Computed values

Q: What does PBEsol give for CsAlSiO$_4$ [Pna2$_1$] (under +1.2% shear between [010] and [001])?
A: The mean nearest-neighbour distance is 1.853 Å, the min. Al–1NN distance is 1.742 Å and the longest Al bond length in the first coordination shell is 1.772 Å.

Task: estimate the PBEsol result for TaCrMo4N6 [P3m1].
Answer: magnetic moment 0.00 μ_B/atom

Task: estimate the PET-OMAD-S (machine-learned potential) result for argutite (germanium dioxide) (under biaxial strain of -1% in the (001) plane).
Answer: strain-induced change in total energy 2.209 meV/atom and mean biaxial stress (tension positive) -3.852 GPa

In the lab, unstrained SrRuO3 (phase not stated) shows a band gap of 0 eV (metallic, no gap).
Task: estimate the LDA result for tetragonal SRO [I4/mcm] (ε = +3% along [110], all other strain components zero).
Answer: calculated band gap E$_g$ 0.00 eV

Task: estimate the PW91 result for ZrCoNiSi$_2$ [I-4m2].
Answer: calculated band gap E$_g$ 0.00 eV

Task: estimate the MACE-MPA-0 (machine-learned potential) result for InGa$_4$AlP$_6$ [R3].
Answer: single-crystal elastic constant C44 35.99 GPa, ν$_{VRH}$ 0.285, Vickers hardness (empirical model) 6.094 GPa, polycrystalline longitudinal elastic wave velocity v$_l$ 5.919 km s⁻¹, transverse wave speed c$_T$ in a polycrystalline solid 3.243 km s⁻¹ and Debye temperature Θ$_D$ from the average sound velocity 384.9 K

Q: What does MACE-MPA-0 (machine-learned potential) give for Gd$_2$GaAlO$_6$ [R-3]?
A: The cell volume per atom is 11.0 Å³/atom.

Q: What does PBEsol give for Li$_2$Br$_3$ [R-3c]?
A: The mass per unit volume is 3.747 g cm⁻³, the mean nearest-neighbour distance is 2.594 Å, the lattice parameter a is 6.855 Å, the lattice parameter c is 16.57 Å and the mean distance d$_{avg}$ of the 4 nearest atoms from the Br site is 2.665 Å.

Task: estimate the PBEsol result for BaSrCr2O6 [Fm-3m] (+3% biaxial strain in the (001) plane, other dimensions held).
Answer: mean nearest-neighbour distance 2.111 Å, min. Ba–1NN distance 2.757 Å and longest Ba bond length in the first coordination shell 2.797 Å

Q: What does r²SCAN give for In$_3$GaSb$_2$As$_2$ [P3m1] (remark: doubtful: it includes the strain energy of another functional's geometry)?
A: The heat of formation is -0.25 eV atom⁻¹.

Task: estimate the rVV10 result for Ge$_2$Y$_2$Te$_5$ [P-3m1].
Answer: cell volume per atom 32.2 Å³/atom

Experiment gives unstrained SiO2 (α-quartz, P3121) a band gap of 8.9 eV.
Task: estimate the HSE06@PBE result for high quartz (silica) (+0.5% axial strain in the [1-100] direction).
Answer: calculated band gap E$_g$ 7.52 eV

Task: estimate the PBE result for SrCaSTe [R3m].
Answer: calculated minimum direct energy gap 2.320 eV

In experiments on unstrained Y2O3 (Ia-3), the band gap is 5.6 eV (approximate).
Task: estimate the HSE06@PBE result for hexagonal yttrium oxide [P-3m1] (under biaxial strain of +0.5% in the (0001) plane).
Answer: calculated band gap E$_g$ 5.86 eV

Task: estimate the PBE result for Fe$_2$Co$_2$PtNi [P4mm] (+3.6% equibiaxial strain in (001), other strain components zero).
Answer: mean nearest-neighbour distance 2.516 Å, min. Ni–1NN distance 2.453 Å and longest Ni bond length in the first coordination shell 2.972 Å

Task: estimate the PET-OMat-S (machine-learned potential) result for LaNi$_2$GaSi [I4mm].
Answer: cell volume per atom 17.1 Å³/atom

Q: What does RPBE give for AuCdPb$_8$ [C222]?
A: The cell volume per atom is 33.0 Å³/atom.

Task: estimate the r²SCAN result for Nb3Ta3PtAl [R3].
Answer: heat of formation -0.34 eV atom⁻¹

Q: What does optB88-vdW give for MoReS2Se2 [P-6m2]?
A: The wavenumber of the lowest-lying optical phonon at the Brillouin zone centre (negative if imaginary) is 27.91 cm⁻¹.

Task: estimate the PBEsol result for Cs$_2$LuAgI$_6$ [Fm-3m].
Answer: heat of formation -1.39 eV atom⁻¹

Q: What does PBEsol give for In$_2$GeSiO$_7$ [Cm] (under biaxial strain of +2.4% in the (001) plane)?
A: The longest In bond length in the first coordination shell is 2.290 Å and the strain perpendicular to the (001) plane is -2.522 %.

Q: What does PBEsol give for a freestanding sheet of tungsten disulfide (WS$_2$)?
A: The calculated band gap E$_g$ is 1.99 eV.

Task: estimate the PBEsol result for Sc3TiO6 [P-62m] (on the lattice of Y3TiO6).
Answer: magnetic moment 0.04 μ_B/atom

When unstrained BN (P-6m2) is measured, the optical gap is 6.04 eV (deep-UV cryogenic micro-photoluminescence of the exciton).
Q: What does rev-vdW-DF2 give for boron nitride (BN) [P-6m2] (under biaxial strain of +1.5% in the (0001) plane)?
A: The calculated band gap E$_g$ is 4.21 eV.

Task: estimate the PBE result for a freestanding sheet of tungsten ditelluride (WTe$_2$) (remark: without LO-TO splitting).
Answer: ω$_{max}$(Γ) 230 cm⁻¹

In the lab, GaNbO4 (C2) shows a volume of 12.59 Å³/atom (diffraction).
Q: What does PBEsol give for GaNbO4 [Pmc21]?
A: The cell volume per atom is 16.0 Å³/atom.

Task: estimate the PBEsol+D3 result for Ag2CuAl [Cm] (Cm order with 50% unlike pairs) (remark: doubtful: it includes the strain energy of another functional's geometry).
Answer: energy measured from that of the Cm ordering with an unlike-pair fraction of 100% 10.73 meV/atom

Task: estimate the HSE03 result for Mg$_3$ZnO$_4$ [P4/mmm].
Answer: calculated band gap E$_g$ 4.26 eV

Q: What does PBEsol give for Hg$_4$SSe$_2$Te [P3m1]?
A: The B$_0$ is 49 GPa.

Task: estimate the PBE+D3(BJ) result for S2Se2VW [P3m1] (at the lattice parameters of WMoS2Se2).
Answer: mean nearest-neighbour distance 2.421 Å and mean distance d$_{avg}$ of the 6 nearest atoms from the V site 2.415 Å

Q: What does PET-OMAD-S (machine-learned potential) give for MoSn$_2$ [P6$_2$22]?
A: The B$_0$ is 134 GPa.

Q: What does PBE give for La$_3$Ni$_8$B$_4$C$_2$ [Fmmm]?
A: The heat of formation is -0.16 eV atom⁻¹.